Crystal	Symmetry	System	Method	Result	expt.
scheelite GdVO<sub>4</sub>	-	-	hybrid DFT (HSE06)	lowest Γ-point phonon frequency excluding acoustic modes (imaginary reported as negative) 112.0 cm⁻¹	-
skutterudite IrSb<sub>3</sub>	-	-0.8% biaxial strain in the (111) plane	DFT (PBEsol)	lowest Γ-point phonon frequency excluding acoustic modes (imaginary reported as negative) 80.11 cm⁻¹; mean κ<sub>lat</sub> (T = 300 K) 17.70 W/m-K; lattice thermal conductivity perpendicular to the c axis at room temperature 17.75 W/m-K; κ<sub>L</sub> along the c axis at room temperature 17.61 W/m-K; direction-averaged lattice contribution to the thermal conductivity at room temperature with every element isotopically pure 17.87 W/m-K	unstrained IrSb3 (Im-3): thermal conductivity 16 W/(m K) (300 K); unstrained IrSb3 (skutterudite, Im-3): thermal conductivity 9 W/(m K) (300 K)
TaIr2B4	Immm	on the lattice of TaCo2B4	DFT (r2SCAN)	lowest Γ-point phonon frequency excluding acoustic modes (imaginary reported as negative) 135.4 cm⁻¹	-
NbRuNiAl	I-4m2, No. 119	-	DFT (PBEsol)	lowest Γ-point phonon frequency excluding acoustic modes (imaginary reported as negative) 154.9 cm⁻¹	-